Task: estimate the r²SCAN result for GaSc<sub>2</sub>AlN<sub>4</sub> (space group Cm).
Answer: mean electron mass 0.43 electron masses

Task: estimate the HSE result for B20 RuGe (space group P213) (-1% uniaxial strain along [111]) (remark: doubtful).
Answer: calculated smallest direct gap 0.660 eV
When unstrained RuGe (B20 cubic, P213) is measured, the band gap is 0.15 eV (ceramic, electrical resistivity).

Q: What does PET-OMAD-S+D3(BJ) (machine-learned potential) give for Ag<sub>2</sub>GaBTe<sub>2</sub>Se<sub>2</sub> (space group C2)?
A: The volume is 23.1 Å³ per atom.

Task: estimate the GGA-PBEsol result for Pb<sub>6</sub>CdSTe<sub>6</sub> (space group R3m) ((0001) biaxial strain, ε = -0.75%) (remark: without LO-TO splitting).
Answer: top optical phonon 188 cm⁻¹

Q: What does GGA-PBEsol give for Nb<sub>2</sub>Zr<sub>4</sub>B<sub>3</sub>C (space group C2)?
A: The elastic Debye temperature is 405.8 K.

Q: What does HSE06+D3(BJ) give for As<sub>4</sub>Se<sub>5</sub> (space group P2<sub>1</sub>/m) (using the As<sub>4</sub>S<sub>5</sub> cell parameters)?
A: The calculated smallest direct gap is 1.803 eV.

Q: What does GFN1-xTB (tight binding) give for Ga<sub>9</sub>NAs<sub>8</sub> (space group P31m) (remark: without LO-TO splitting)?
A: The top optical phonon is 318 cm⁻¹.

Q: What does LDA give for Y<sub>2</sub>Co<sub>2</sub>Ga (space group Immm)?
A: The density of states within about 0.2 eV of the Fermi level is 0.869 states/eV per atom.

Task: estimate the GGA-PBEsol result for Zr3AlC (space group Pm-3m).
Answer: Drude plasma energy (mean over directions) 3.447 eV, resistivity times mean free path, ρλ (mean over directions) 18.33 10⁻¹⁶ Ω m², Poisson's ratio (Hill average) 0.254, longitudinal speed of sound in a polycrystal 6.702 km/s, transverse speed of sound in a polycrystal 3.849 km/s and elastic Debye temperature 485.6 K

Q: What does HSE give for rhombohedral Zn2KBO3Cl2 (space group R32)?
A: The calculated band gap is 5.52 eV.
In the lab, Zn2KBO3Cl2 (R32) shows an optical gap of 6.42 eV (UV absorption edge).

Task: estimate the GGA-PBEsol result for Ca<sub>2</sub>FeCo<sub>3</sub>Si<sub>2</sub>P<sub>2</sub> (space group C2) ((001) biaxial strain, ε = +1.2%).
Answer: lowest optical phonon at the zone centre (negative if imaginary) 164.6 cm⁻¹

Q: What does GGA-PBEsol give for K<sub>4</sub>ICl<sub>7</sub> (space group P1)?
A: The density is 2.190 g/cm³, the mean distance to the nearest neighbour is 2.707 Å, the lattice constant c is 10.03 Å, the mean distance from Cl to its nearest neighbour is 2.417 Å and the mean distance from I to its nearest neighbour is 2.901 Å.

Task: estimate the r²SCAN result for Ti4RuCu (space group P4/mmm).
Answer: density 6.454 g/cm³, mean distance to the nearest neighbour 2.667 Å, lattice constant a 3.023 Å, lattice constant c 10.02 Å and mean distance from the Cu site to its 12 nearest neighbours 2.808 Å

Task: estimate the TPSS result for SrCaNH (space group R3m).
Answer: mean electron mass 0.68 electron masses

Q: What does MACE-MPA-0 (machine-learned potential) give for CuCNS (space group P6<sub>3</sub>mc) ((10-10) biaxial strain, ε = +1%)?
A: The energy relative to the unstrained cell is 1.263 meV/atom and the mean in-plane stress, positive in tension is 1.127 GPa.

Q: What does HSE give for Y<sub>2</sub>CuZnAs<sub>2</sub>O<sub>2</sub> (space group P-4m2) (remark: without LO-TO splitting)?
A: The top optical phonon is 532 cm⁻¹.

Task: estimate the r²SCAN result for MgPtPd<sub>2</sub> (space group P4/mmm) ((001) biaxial strain, ε = -2%).
Answer: lattice constant a 3.873 Å, lattice constant c 3.999 Å, density 11.97 g/cm³, mean distance to the nearest neighbour 2.738 Å, shortest distance from Pt to its first shell of neighbours 2.738 Å and longest distance from Pt to its first shell of neighbours 2.783 Å

Q: What does GGA-PBEsol give for RbKAu2SeS (space group Amm2)?
A: The energy of formation is -0.70 eV per atom.

Task: estimate the GGA-PBEsol result for TaCo<sub>2</sub>Ni (space group P4/mmm) (remark: without LO-TO splitting).
Answer: top optical phonon 271 cm⁻¹

Q: What does HISS give for NbRhCo<sub>2</sub>Ni<sub>2</sub> (space group Imm2) (remark: doubtful)?
A: The volume is 12.8 Å³ per atom.

Task: estimate the WC result for Ba2LaRuO6 (space group R-3) (-1% uniaxial strain along [11-20]) (remark: not the ground state).
Answer: largest spin moment on one atom 1.858 μB
In the lab, unstrained Ba2LaRuO6 (P-1) shows an ordered moment of 1.96 μB (powder, for Ru, neutron diffraction).

Q: What does LDA give for SbTeCl (space group P6<sub>3</sub>mc)?
A: The volume is 28.9 Å³ per atom.

Task: estimate the GGA-PBEsol result for Mg<sub>2</sub>TiZn<sub>6</sub> (space group P6/mmm).
Answer: resistivity at 300 K 23.9 μΩ cm

Q: What does WC give for Ir3RhP4S4 (space group R3) (remark: doubtful: it includes the strain energy of another functional's geometry)?
A: The energy of mixing from IrPS and RhPS in the P213 structure is -0.363 meV/atom.

Q: What does vdW-DF give for Ba<sub>2</sub>SrMgO (space group P4/mmm)?
A: The bulk modulus is 33 GPa.

Q: What does GGA-PBEsol give for BeCdZn<sub>2</sub>S<sub>4</sub> (space group Amm2)?
A: The calculated band gap is 1.95 eV.

Task: estimate the MS1 result for Hf2Te3Se (space group Cm).
Answer: density of states within about 0.4 eV of the Fermi level 0.201 states/eV per atom

Task: estimate the r²SCAN result for Co<sub>2</sub>FeCu<sub>7</sub> (space group Pm).
Answer: net moment 0.65 μB per atom

Q: What does GGA-PBEsol give for Ba<sub>3</sub>CaTe<sub>4</sub> (space group Cmmm) (+2% biaxial strain parallel to (001), zero out-of-plane strain)?
A: The energy relative to the unstrained cell is 7.365 meV/atom and the mean in-plane stress, positive in tension is 1.438 GPa.

Q: What does LDA give for Ru<sub>4</sub>NiPdAl<sub>4</sub> (space group Amm2) (-0.5% uniaxial deformation along [001])?
A: The density of states within about 0.2 eV of the Fermi level is 1.090 states/eV per atom.

Q: What does GGA-PBEsol give for Ni<sub>3</sub>Pd (space group I4/mmm)?
A: The bulk modulus is 219 GPa.

Task: estimate the HSE result for In<sub>5</sub>P<sub>2</sub>AsSb<sub>2</sub> (space group R3m).
Answer: energy of formation -0.25 eV per atom